Comparing methods with experiment: static dielectric constant

### rock-salt PbSe
| source | value | notes |
|---|---|---|
| r2SCAN | 172 | calculated |
| r2SCAN and r2SCAN+rVV10 | 195 | calculated |
| PBE | 370 | calculated |
| experiment | 210 | 298 K |
| experiment | 280 | Lyddane-Sachs-Teller relation with measured phonon frequencies |

### Pb5(PO4)3Cl (P63/m)
| source | value | notes |
|---|---|---|
| revPBE+D3 | 46.7 | calculated |
| LDA | 41.3 | calculated |
| experiment | 47.5 | - |
| experiment | 39 | pyromorphite |

### β-LiGaO2
| source | value | notes |
|---|---|---|
| r2SCAN | 6.6 | calculated |
| PBE0 | 6.64 | calculated |
| HSE06 | 6.66 | calculated |
| experiment | 8.5 | for longitudinal-wave transducer element |

### Ba2LaSbO6 (R-3)
| source | value | notes |
|---|---|---|
| r2SCAN | 22.4 | calculated |
| HSE06 | 24 | calculated |
| PBEsol | 23.68 | calculated |
| experiment | 15.8 | polycrystal, resonant modes of a filled microwave cavity |

### cubic perovskite SrTiO3
| source | value | notes |
|---|---|---|
| LDA | 602.8 | calculated |
| LDA+U | 117.1 | calculated |
| experiment | 290 | dielectric spectroscopy up to GHz |
| experiment | 310 | 300 K, at 10-1000 GHz |
| experiment | 320 | bulk, paraelectric |
| experiment | 300 | perovskite, 298 K |

### rock-salt AgBr
| source | value | notes |
|---|---|---|
| r2SCAN | 12.36 | calculated |
| PBE0 | 15.4 | calculated |
| LDA | 12.93 | calculated |
| experiment | 12.5 | 298 K |
| experiment | 13.1 | rock-salt, at 1 MHz |

### zircon-type EuVO4
| source | value | notes |
|---|---|---|
| r2SCAN and HSE06 | 15.1 | calculated |
| experiment | 11.6 | polycrystal, microwave dielectric measurement |

### pyrite FeS2
| source | value | notes |
|---|---|---|
| PBE | 27.1 | calculated |
| HSE06 | 10.4 | calculated |
| r2SCAN | 18.5 | calculated |
| experiment | 24.11 | - |